Ca2SiO4 (P21/c): calculated and measured properties

### Volume
| source | value | notes |
|---|---|---|
| MACE-MPA-0+D3(BJ) (machine-learned potential) | 13.61 Å³/atom | calculated |
| GGA-PBEsol | 13.32 Å³/atom | calculated |
| r²SCAN | 13.46 Å³/atom | calculated |
| PBE+D3(BJ) | 13.56 Å³/atom | calculated |
| rigid-ion Morse (force field) | 13.75 Å³/atom | calculated |
| MACE-MPA-0 (machine-learned potential) | 13.99 Å³/atom | calculated |
| measured | 12.24 Å³/atom | diffraction |
| measured | 12.32 Å³/atom | diffraction |

### Formation energy
| source | value | notes |
|---|---|---|
| MACE-MPA-0 (machine-learned potential) | -3.222 eV/atom | calculated |
| r²SCAN | -3.32 eV/atom | calculated |
| GGA-PBEsol | -3.139 eV/atom | calculated |
| PBE+D3(BJ) | -3.132 eV/atom | calculated |
| measured | -2308 kJ/mol, or -3.417 eV/atom | formation enthalpy, powder, 298 K, high-temperature oxide melt solution calorimetry |

### Bulk modulus
| source | value | notes |
|---|---|---|
| r²SCAN | 96.5 GPa | calculated |
| GGA-PBEsol | 93.44 GPa | calculated |
| MACE-MPA-0 (machine-learned potential) | 86.08 GPa | calculated |
| rigid-ion Morse (force field) | 79.5 GPa | calculated |
| measured | 103 GPa | powder |